{"compound": "tetragonal As1 Fe4 Li4 P2 Sb1", "space_group": "I4mm, No. 107", "method": "GGA-PBE", "degree of spin polarisation around EF [%]": -21.96, "highest spin moment of any atom [μ_B]": 0.242}
{"compound": "Mn9Ag2IrN3", "space_group": "P-3m1", "method": "GGA-PBE", "degree of spin polarisation around EF [%]": 14.29, "highest spin moment of any atom [μ_B]": 2.869, "ΔH_mix relative to Mn3IrN (Pm-3m) and Mn3AgN (Pm-3m) [meV/atom]": -5.487}
{"compound": "tetragonal La1 Li1 O4 V1 (100) surface", "space_group": "P4/nmm, No. 129", "system": "film 3.8 angstroms in thickness", "method": "r2SCAN meta-GGA", "remark": "doubtful: differences from other cells or methods may come from unequal k-meshes, smearings or other settings", "degree of spin polarisation around EF [%]": 100}
{"compound": "CePd2Ga2", "space_group": "P4/nmm", "system": "(100) surface, 4.2 Å film", "method": "GGA-PBEsol", "degree of spin polarisation around EF [%]": 70.25, "highest spin moment of any atom [μ_B]": 0.848}
{"compound": "Co1 Ir1", "system": "thin film exposing the (001) face, thickness ≈ 9 Å, indexed as {311} in the underlying cubic cell, Pt substituted for the outermost Ir", "method": "GGA-PBEsol", "degree of spin polarisation around EF [%]": -40.22, "highest spin moment of any atom [μ_B]": 1.829}
{"compound": "orthorhombic Co3 Ge2 Nb1 Si1 Ta2", "space_group": "Amm2, No. 38", "method": "GGA-PBE", "degree of spin polarisation around EF [%]": -4.36, "highest spin moment of any atom [μ_B]": 0.409}
{"compound": "Fe (iron)", "system": "thin film exposing the (001) face, ca. 8 Å thick, outermost iron exchanged for nickel", "method": "GGA-PBE", "degree of spin polarisation around EF [%]": -40.35, "highest spin moment of any atom [μ_B]": 2.454}
{"compound": "tetragonal ordered Ta0.5Nb0.5Co3", "space_group": "P4/mmm, No. 123", "system": "Cu replacing Co (Cu(Co)) (next to 8 Co and 4 Ta), with 16.7% copper", "method": "GGA-PBE", "remark": "doubtful", "degree of spin polarisation around EF [%]": -19.55}
{"compound": "rhombohedral BFO", "method": "GGA-PBE", "remark": "not the ground state", "degree of spin polarisation around EF [%]": -51.70, "highest spin moment of any atom [μ_B]": 3.236, "measured": "ordered moment 3.9 μB (for Fe, give or take 0.2, including the spin that spreads onto neighbouring oxygen, at 5 K, by inelastic neutron scattering, on a single crystal)"}
{"compound": "NiAg", "space_group": "P-6m2", "system": "(11-20) surface, 5.5 Å film", "method": "GGA-PBE", "remark": "doubtful", "degree of spin polarisation around EF [%]": -67.86}
{"compound": "NiPd", "space_group": "P4mm", "system": "Ag substituting for Pd (site 2 of 3), 16.7% Ag", "method": "GGA-PBEsol", "remark": "doubtful: the average over energy may be far from the value at the Fermi level itself, and can even change the other way", "degree of spin polarisation around EF [%]": -55.09}
{"compound": "FeNi2", "space_group": "I4/mmm", "system": "(100) surface, 3.8 Å film", "method": "GGA-PBE", "degree of spin polarisation around EF [%]": -73.10, "highest spin moment of any atom [μ_B]": 2.891}
{"compound": "rock-salt nickel(II) oxide", "system": "Li replacing Ni (Li(Ni)), with 12.5% lithium", "method": "GGA-PBEsol", "remark": "not the ground state", "degree of spin polarisation around EF [%]": -3.22}
{"compound": "cubic Mn1 Zn1 (110) surface", "space_group": "Pm-3m, No. 221", "system": "film 8.3 angstroms in thickness", "method": "GGA-PBEsol", "remark": "doubtful", "degree of spin polarisation around EF [%]": -59.73}
{"compound": "hexagonal Fe1 Ni1 (11-20) surface", "space_group": "P-6m2, No. 187", "system": "film 4.9 angstroms in thickness", "method": "GGA-PBE", "remark": "doubtful", "degree of spin polarisation around EF [%]": -73.58}
{"compound": "FeSe (iron(II) selenide)", "system": "As replacing Se (As(Se)) in a sheet, with 25% arsenic", "method": "GGA-PBE", "degree of spin polarisation around EF [%]": -37.16}
{"compound": "rhombohedral Fe6 Ge4 Li1", "space_group": "R-3m, No. 166", "method": "GGA-PBEsol", "remark": "doubtful", "degree of spin polarisation around EF [%]": -38.20}
{"compound": "cubic Al1 Co1 Cu1 (110) surface", "space_group": "F-43m, No. 216", "system": "film 9.7 angstroms in thickness", "method": "GGA-PBEsol", "remark": "doubtful: the run may have ended in a false, metastable or unconverged electronic or spin state", "degree of spin polarisation around EF [%]": -44.13}
{"compound": "tetragonal Ag1 Ce1 Cu1 Ge2 (100) surface", "space_group": "I-4m2, No. 119", "system": "film 4.2 angstroms in thickness", "method": "GGA-PBE", "degree of spin polarisation around EF [%]": 71.83, "highest spin moment of any atom [μ_B]": 0.833}
{"compound": "tetragonal Fe5 Ni4 Pt1 (110) surface", "space_group": "P4/mmm, No. 123", "system": "film 5.4 angstroms in thickness", "method": "GGA-PBEsol", "remark": "doubtful", "degree of spin polarisation around EF [%]": -62.44}
{"compound": "tetragonal Ni1 Sn1 Te4 Tl2 (100) surface", "space_group": "I-42m, No. 121", "system": "film 12.5 angstroms in thickness", "method": "GGA-PBEsol", "remark": "doubtful", "degree of spin polarisation around EF [%]": -18.13}
{"compound": "L12 Pt3Mn (111) surface", "space_group": "Pm-3m, No. 221", "system": "film 9.1 angstroms in thickness", "method": "WC", "degree of spin polarisation around EF [%]": 0.35, "highest spin moment of any atom [μ_B]": 4.017}
{"compound": "Ta3Co3Ge2Si", "space_group": "P-62m", "method": "GGA-PBEsol", "degree of spin polarisation around EF [%]": -4.03, "highest spin moment of any atom [μ_B]": 0.310}
{"compound": "rhombohedral Fe1 Lu1 O4 V1", "space_group": "R3m, No. 160", "system": "neutral vacant O site (Va(O)) (next to 3 Lu and 1 V), simulation box of 28 atoms", "method": "GGA-PBE", "degree of spin polarisation around EF [%]": -27.93, "total spin moment per cell [μ_B]": 23.88, "highest spin moment of any atom [μ_B]": 3.579}